AgAl intermetallic (R3̄m) / EAM (force field) (remark: doubtful: it relaxed to a cell whose proportions differ from the given one's by over 8%) / V/N: 16.6 Å³/atom
AlBNAs (Cm) / r²SCAN+rVV10 / calculated bandgap energy: 0.00 eV
potassium lead titanium oxide K₂PbTiO₄ (I4̄m2) / MACE-MPA-0 (machine-learned potential) / V/N: 16.1 Å³/atom
rock-salt strontium monosulfide (Fm3̄m) / PBE (remark: without LO-TO splitting) / maximum zone-center phonon frequency (no LO-TO splitting): 174 cm⁻¹; vs lab value: zone-centre TO phonon 194 cm⁻¹ (NaCl type)
tungsten monocarbide (Fm3̄m), (110) plane strained biaxially by -1.5%, remaining dimensions unchanged / LDA / DOS near EF (about ±0.2 eV): 0.504 states/eV per atom
ruthenium cobalt palladium silicide RuCo₂PdSi₈ (R3m) / PBE / DOS near EF (about ±0.4 eV): 0.342 states/eV per atom
Cd₇S₆Se (R3m), (0001) plane strained biaxially by -1.5%, remaining dimensions unchanged / PBE / mean nearest-neighbor separation: 2.552 Å / shortest center-to-vertex distance in the Cd coordination polyhedron: 2.540 Å / maximum first-shell Cd–neighbour separation r_max: 2.654 Å
Ge₂Na₂Se₅ (Cmcm), under uniaxial strain of -2.4% in the [010] direction / PBEsol / calculated Eg (direct): 1.541 eV
niobium titanium germanide NbTi₃Ge₄ (Pmmm) / PET-OMAD-S (machine-learned potential) / G_VRH: 39.01 GPa / modulus of elasticity (Hill average): 106.0 GPa
Na3RbF4 (Cmmm) / PET-MAD-S 1.6 (machine-learned potential) (remark: without LO-TO splitting) / maximum zone-center phonon frequency (no LO-TO splitting): 334 cm⁻¹
C₂PbSi (P4̄m2) / PBE (remark: without LO-TO splitting) / maximum zone-center phonon frequency (no LO-TO splitting): 652 cm⁻¹
AsIn₃P₂ (Cm), 39% unlike-species pairs, Cm ordering / rSCAN / calculated Eg (direct): 0.684 eV
cesium silicofluoride (Fm3̄m) / PBEsol / calculated Eg (direct): 7.213 eV
AsBiSTe₂ (R3m), fixed BiSbSTe₂ cell / LDA / lowest optical phonon frequency at Γ (imaginary shown as negative): 35.43 cm⁻¹
ordered LiTa₀.₅Nb₀.₅O₃ (R3̄), (0001)-plane biaxial strain: -0.8% / PBEsol / V/N: 10.4 Å³/atom
ordered AlTe₀.₂₅Se₀.₅S₀.₂₅ (P3m1) / PBE+D3(BJ) / lattice constant a: 3.772 Å / lattice constant c: 16.36 Å / ρ: 3.507 g/cm3 / mean nearest-neighbor separation: 2.473 Å
scandium gallium oxide ScGaO₃ (Cm) / r2SCAN / lowest optical phonon frequency at Γ (imaginary shown as negative): 64.72 cm⁻¹ / average high-frequency dielectric constant: 4.136 / static refractive index n(0) averaged over directions: 2.034
nickel / LDA (VWN) / magnetization M: 0.58 μB/atom; vs lab value: saturation moment per atom 0.616 μB (extrapolated to 0 K)
Br₂MoN₂Te (P6̄m2) / PBE (remark: doubtful) / magnetization M: 0.06 μB/atom
Heusler Co₂MnSi (Fm3̄m) / MACE-MPA-0 (machine-learned potential) / bulk elastic modulus: 194 GPa
MnB2 (P6/mmm), +1.6% biaxial strain in the (0001) plane / LDA / calculated bandgap energy: 0.00 eV; vs lab value: unstrained MnB2 (P6/mmm): band gap 0 eV (a metal, no gap)
Cs2AgTaS4 (Fddd) / PBEsol / V/N: 31.5 Å³/atom; vs lab value: volume 32.40 Å³/atom (diffraction)
calcium cobalt silicide Ca₂CoSi₃ (Pnnm) / PBE / V/N: 19.0 Å³/atom
ScCuSTe (Pmm2), -3% uniaxial strain along [001] / PBEsol (remark: without LO-TO splitting) / maximum zone-center phonon frequency (no LO-TO splitting): 392 cm⁻¹
iron cobalt sulfide FeCo₃S₈ (R3̄), (0001)-plane biaxial strain: -2% / PBE / DOS near EF (about ±0.4 eV): 0.476 states/eV per atom / spin polarization ratio near the Fermi energy: 48.59 % / maximum local spin moment: 0.785 μB / direction-averaged in-plane stress σip (positive for tension): -5.218 GPa
AsHg₂MgP (P3m1) / LDA / DOS near EF (about ±0.2 eV): 0.245 states/eV per atom / G_VRH: 15.80 GPa / modulus of elasticity (Hill average): 44.15 GPa / elastic constant C11: 94.65 GPa / elastic constant C12: 79.29 GPa / elastic constant C13: 48.02 GPa
lead bismuth sulfide PbBi₆S₁₀ (R3̄m) / PBE+D3(BJ) / ρ: 6.820 g/cm3 / mean nearest-neighbor separation: 2.796 Å / lattice constant a: 4.029 Å / lattice constant c: 92.56 Å / mean first-shell distance ⟨R⟩ for the S site: 2.863 Å
tantalum titanium carbide Ta₅TiC₆ (Pmmm) / PET-MAD-S 1.6 (machine-learned potential) / G_VRH: 152.6 GPa / modulus of elasticity (Hill average): 381.3 GPa; vs lab value: Ta5TiC6 (alloy, Fm-3m): Young's modulus 544 GPa
Na3SbS4 (I-43m), +1% uniaxial strain along [111] / PBEsol / lattice constant a: 7.105 Å / ρ: 2.954 g/cm3 / mean nearest-neighbor separation: 2.561 Å / shortest center-to-vertex distance in the Na coordination polyhedron: 2.903 Å / maximum first-shell Na–neighbour separation r_max: 2.940 Å / ⟨ε⊥⟩: -0.427 %; vs lab value: unstrained Na3SbS4 (cubic, I-43m): a = 7.191 Å
scandium indium nitride Sc₅In₂N₇ (R3̄m) / LDA / direction-averaged hole mass mh (harmonic mean): 0.397 m₀
Mo2RhPt (Pmm2) / RPBE / DOS near EF (about ±0.2 eV): 0.863 states/eV per atom
PdSnSb2 (R3m) / PET-OMat-S (machine-learned potential) / bulk elastic modulus: 50 GPa